Computed values

With PBEsol+DMFT, we obtain for Ca6NiSb2 (P-62m) a theoretical band gap of 0.00 eV.
With r²SCAN, we obtain for trigonal LaRhSn (P31m) a cell length a of 7.508 Å and a c lattice constant of 4.245 Å.
Calculations on an In-on-Ge substitution (In_{Ge}) (site 1 of 5) in trigonal ordered Sn0.375Ge0.3125Si0.3125 (P3m1) (sublattice concentration 1/15) with HSE yield a theoretical energy gap between occupied and unoccupied states of 0.000 eV.
With LDA, we obtain for Ba4Sn2Bi5 (P2/m) a ΔHf of -0.78 eV/atom.
Calculations on tetragonal Y5Sn3 (100) (I4/mcm) (slab thickness = 11.9 Å) with SevenNet-l3i5 (machine-learned potential) yield a surface formation energy of 0.76 J m-2.
With r²SCAN, we obtain for orthorhombic CoPt2 (001) (Cmcm) (slab thickness = 3.8 Å) a WF of 5.36 eV.
With HSE, we obtain for the (100) surface of Ga5P4As (I-4m2) (5.8 Å film) a theoretical band gap of 0.99 eV. Experimentally, bulk Ga5P4As (alloy, F-43m) has a band gap of 2.2 eV (300 K).
With r2SCAN+SOC, we obtain for a Zr-on-Sr substitution (Zr_{Sr}) in rhombohedral SrY2Al9 (R-3m) (sublattice concentration 1/4) a density of states N(E) averaged over approximately EF ± 0.4 eV of 0.439 states/eV per atom.
Calculations on trigonal In2GaPSb2 (11-20) (P3m1) (slab thickness = 8.7 Å) with WC yield a CBM depth below vacuum of 3.78 eV.
With optB88-vdW, we obtain for a Ba-on-La substitution (Ba_{La}) in Th3P4-type La3Se4 (sublattice concentration 1/12) a density of states N(E) averaged over approximately EF ± 0.4 eV of 0.774 states/eV per atom.
With r²SCAN, we obtain for a neutral vacancy on the O sublattice (V_{O}) (site 8 of 10) in triclinic Li6CuB4O10 (P1) (vs. pure elements, 42 atoms/cell) (remark: doubtful) a defect formation enthalpy ΔHf of 6.17 eV.
With r²SCAN, we obtain for a neutral vacancy on the Hf sublattice (V_{Hf}) in trigonal HfTa5N6 (P-3m1) (supercell of 48 atoms) a density of states N(E) averaged over approximately EF ± 0.4 eV of 0.289 states/eV per atom.
With HSE, we obtain for a neutral vacancy on the Pt sublattice (V_{Pt}) (next to 8 Pt and 4 Y) in tetragonal YCrPt6 (P4/mmm) (supercell of 32 atoms) a largest single-site spin moment (m_max) of 3.473 μ_B.
With LDA, we obtain for tetragonal K2HgGeSe4 (100) (I-42m) (slab thickness = 15.9 Å) a theoretical Eg (direct) of 1.594 eV.
Calculations on monoclinic TaNb6Mo2 (100) (C2/m) (slab thickness = 9.7 Å) with HSE yield a theoretical band gap of 0.00 eV.
With vdW-DF-C09, we obtain for tetragonal LaRh2SbAs (100) (P4/nmm) (slab thickness = 8.8 Å) a density of states N(E) averaged over approximately EF ± 0.2 eV of 0.601 states/eV per atom.